DFT results

defect chalcopyrite cadmium selenogallate by optB86b-vdW -> magnetic moment 0.00 μB/atom
Na2CdS2 [Ibam] by HSE06 -> calculated least direct gap 2.73 eV
Al2O3: α-Al2O3 with 1 F and 2 O added, in charge state −1, structure 22eda2 by our DFT code (PBEsol) -> energy from the start -0.16 eV
TaCaB₄ [P6/mmm, no. 191] by r²SCAN -> magnetic moment 0.00 μB/atom
Sr3YGaO6 [R-3c], ion: Cu, by: interstitial, directions: 1 by r²SCAN (on a learned potential's structures, which DFT didn't relax again where its forces were small, with any size correction from that potential's own relaxations) -> migration barrier for interstitial Cu 1.13 eV
OsTi₂ (103) surface [I4/mmm, no. 139] by PBE -> surface energy 2.29 J/m2
IrGa3 [Cmcm] by r²SCAN -> formation energy -0.28 eV/atom [experimental value: IrGa3 (P42/mnm): formation enthalpy -165 kJ/mol (298 K, direct synthesis calorimetry)]
Ir₃Au/Ru(0001) (ε = −1%, T = 170 °C, p = 10000 Pa) by RPBE -> lowest exchange energy with the second layer 0.19 eV, barrier of O + H 1.32 eV
aluminum-doped 4H-SiC with a doping concentration of 10^18.3 cm⁻³, grown at 1350 °C, an anion share of 0.5 and a hydrogen pressure of 10^−1 bar by VASP (PBEsol) (remark: hydrogen from H2 or its compound with the anion, whichever gives it the lower chemical potential) -> log10 of the holes per cm³ 17.67, acceptor level 0.160 eV, log10 of the compensating charge per cm³ 12.39, supersaturation -0.762 eV
NbO₂Br (niobium dioxide bromide) [Ama2, no. 40], (010) facet by r²SCAN+rVV10 -> semilocal ionisation energy 7.57 eV, semilocal electron affinity 5.42 eV
Bi₂Th (111) surface [P4/nmm, no. 129] by PBE -> work function 4.00 eV
scheelite-type YAsO4 [I41/a] by r²SCAN, with faces that PET-OMat relaxed and DFT didn't -> formation energy of a 5 nm particle, from slabs that a learned potential alone relaxed -2.529 eV per atom